Computed values

1. PtSe6TiV (space group Cm, monoclinic), two-dimensional structure, 1-layer slab: r²SCAN+D3(BJ) largest atomic spin magnetic moment 1.357 μ_B
2. Na3CrO4 (space group I-42m), (100) surface, 10.0 Å film: HSE06 largest atomic spin magnetic moment 0.876 μ_B
3. Cl4ORe (space group I4, tetragonal): PBEsol+SOC (remark: doubtful: the moment doesn't fit the electron count, so bands are partly filled on this k-mesh) largest atomic spin magnetic moment 0.640 μ_B, largest orbital moment magnitude on any atom 0.049 μ_B
4. Mg2MnGaN4 (space group Pmn21), (110) surface, 8.5 Å film: HISS largest atomic spin magnetic moment 1.976 μ_B
5. AgCuF3(100) (space group Pnma, orthorhombic), 11.1 Å thick layer: GGA-PBEsol largest atomic spin magnetic moment 0.551 μ_B
6. CrGaSe3 (space group P-1, triclinic): LDA largest atomic spin magnetic moment 3.313 μ_B
7. monoclinic NaNiO2: r²SCAN largest atomic spin magnetic moment 0.848 μ_B [measured: ordered moment = 1 μB (monoclinic Jahn-Teller distorted layered structure, powder, for Ni, neutron diffraction)]
8. MgO3V (space group Cmcm, orthorhombic): HLE16 largest atomic spin magnetic moment 1.348 μ_B
9. Cr2Se2ClI (space group Pmm2): LDA largest atomic spin magnetic moment 2.996 μ_B
10. CuSbF6 (space group Fm-3m): HSE06 largest atomic spin magnetic moment 0.000 μ_B
11. WCrO4 (space group Cmmm), (010) surface, 13.4 Å film: HSE03 (remark: not the ground state) largest atomic spin magnetic moment 2.710 μ_B
12. AuRbSe3U(110) (space group Cmcm, orthorhombic), 7.9 Å thick layer: r²SCAN+SOC largest atomic spin magnetic moment 2.073 μ_B